Simulation summary

BaCaFeNbO6 (space group F-43m, no. 216)
functional: DFT-HSE06
remark: not the ground state
largest spin moment on one atom: 4.080 μB

InTe (space group R3m, no. 160), on the lattice of InSe
functional: r2SCAN+D3(BJ)
calculated band gap: 0.5 eV
measured: unstrained InTe (tetragonal TlSe-type, I4/mcm): band gap = 0.4 eV (77 K, scanning tunnelling spectroscopy)